First-principles data

compound & symmetry & functional & remark & formation energy from the elements [eV per atom] & measured \\
\hline
Ge2BiSbTe5 & Cm, No. 8 & DFT-PBEsol & - & -0.1 & - \\
Zr4Hf2CN5 & C2/m, No. 12 & DFT-PBEsol & - & -1.8 & - \\
Ag2As2S3Te2Se & Cm, No. 8 & PBE+rVV10L & doubtful: it includes the strain energy of another functional's geometry & 0.0 & - \\
gallium(II) selenide (GaSe) & P-6m2, No. 187 & PBE+D3(BJ) & - & -0.6 & formation enthalpy = -159 kJ/mol, or -0.824 eV/atom (298 K) \\